Crystal & Space group & System & Method & Theoretical energy band gap [eV] & measured \\
\hline
CdSnO3 & P21/m & - & HSEsol & 2.40 & CdSnO3 (Pnma): band gap 3.0 eV (powder) \\
Ti6N2O & P-31m & - & HISS & 0.00 & - \\
potassium iridium sulfide (KIrS2) & P-3m1 & (11-20) surface, 7.3 Å film & optB88-vdW & 0.43 & - \\
Li4UO5 & I4/m & (110) surface, 18.9 Å film & sX-LDA & 3.72 & - \\
silver nickel gallium fluoride (AgNi2GaF8) & Cmmm & (010) surface, 10.1 Å film & HSE06 & 3.36 & - \\
intermetallic Nb2Sn3 & Cmce & - & HSE03 & 0.00 & - \\
(11-20)-oriented intermetallic Co3Ag surface & P-6m2 & 7.7 Å film & HSE06 & 0.00 & - \\
intermetallic Sr4Mg3Zn2 & - & slab model of the (110) surface, about 8 Å thick (on the ordered crystal's own axes), with Cd for the outermost Zn & HSE06 & 0.00 & - \\